Calculated properties

Crystal & Symmetry & System & Theory & Remark & Formation energy [eV/atom] & measured \\
\hline
Sn$_2$Pb$_2$SeS$_3$ & I4/mmm & - & PET-OMAD-S (machine-learned potential) & - & -0.50 & - \\
W$_2$MoSi$_6$ & Immm & - & PET-OMAD-S (machine-learned potential) & - & -0.50 & - \\
Ta2NbN3 & P-62m & - & optB88-vdW & doubtful: it includes the strain energy of another functional's geometry & -1.54 & - \\
Zr2TiSnN4Cl4 & Fmm2 & - & PET-OMat-S (machine-learned potential) & doubtful: it includes the strain energy of another functional's geometry & -1.41 & - \\
CdMgCl4 & - & sheet & PET-OMat-S (machine-learned potential) & - & -1.66 & - \\
CsCl-type TiZn & - & - & PET-MAD-S 1.6 (machine-learned potential) & - & -0.23 & - \\
HfTiO$_4$ & C2/m & - & r2SCAN & doubtful: it includes the strain energy of another functional's geometry & -3.61 & HfTiO4 (orthorhombic alpha-PbO2 type, disordered, Pbcn): formation enthalpy -2034 kJ/mol (powder, 298 K, oxide-melt solution calorimetry with tabulated oxide enthalpies) \\
BaSr$_3$Sc$_2$Nb$_2$O$_{12}$ & P4mm & - & LDA & doubtful: it includes the strain energy of another functional's geometry & -3.41 & - \\
Li$_4$NiPdAs$_4$ & C2/m & - & PW91 & doubtful: it includes the strain energy of another functional's geometry & -0.49 & - \\
Ti2TaNbO8 & Pm & - & PBEsol & - & -2.93 & - \\
WMoS$_2$O$_2$ & Cmmm & - & r2SCAN & - & -1.16 & - \\
CsInSe$_3$ & P2$_1$/c & - & PBEsol & - & -0.70 & - \\
HfZrSiGeO$_8$ & I$\bar{4}$m2 & - & r2SCAN & doubtful: it includes the strain energy of another functional's geometry & -3.15 & - \\
GeSi$_3$C$_6$ & Cm & - & vdW-DF2 & doubtful: it includes the strain energy of another functional's geometry & 0.68 & - \\
wurtzite BeTe & P6$_3$mc & - & PBEsol & doubtful: it includes the strain energy of another functional's geometry & -0.34 & - \\
Cd$_6$SeS$_5$ & Cm & - & PBEsol & - & -0.63 & - \\
InGa$_3$Al$_2$As$_4$N$_2$ & Cm & - & PBE & - & -0.28 & - \\
In$_4$AlGa$_3$P$_6$As$_2$ & Pm & - & MACE-MPA-0+D3(BJ) (machine-learned potential) & - & -0.26 & - \\
B3 AlAs & - & - & SCAN & doubtful: it includes the strain energy of another functional's geometry & -0.60 & formation enthalpy -120 kJ/mol (298 K, thermochemical tables) \\
Al$_3$PN$_2$ & Cmc2$_1$ & - & LDA & doubtful: it includes the strain energy of another functional's geometry & -1.33 & - \\
MoCr$_2$Ge$_6$ & C222 & - & PBE & - & 0.02 & - \\
Zr$_3$CP & R3c & - & optB88-vdW & - & -0.88 & - \\
CoCu2 & I4/mmm & - & PET-OMat-S (machine-learned potential) & - & 0.12 & - \\
tetragonal Sr2HfRuO6 & I4/m, #87 & - & r2SCAN & doubtful: it includes the strain energy of another functional's geometry & -2.90 & - \\
TaWMoS$_6$ & Cm & - & PBE+D3(BJ) & - & -1.04 & - \\
Al$_3$InP$_4$ & P$\bar{4}$3m & - & r2SCAN & - & -0.64 & - \\
VFeBr$_6$ & R3 & nanosheet, number of layers: 1 & WC & not the ground state; doubtful: it includes the strain energy of another functional's geometry & -0.90 & - \\
wurtzite InP & - & - & LDA & - & -0.21 & InP (F-43m): formation enthalpy -88.7 kJ/mol (298 K) \\
Mg3CdI8 & - & sheet & PBE+D4 & doubtful: it includes the strain energy of another functional's geometry & -1.22 & - \\
In$_2$Al$_3$PAs$_4$ & Imm2 & - & PET-OMAD-S+D3(BJ) (machine-learned potential) & - & -0.27 & - \\
GeSi$_3$ & R3m & - & BLYP & doubtful: it includes the strain energy of another functional's geometry & 0.04 & - \\
WSeTe & R3m & sheet, 1 layer & PBE+D3(BJ) & - & -0.16 & - \\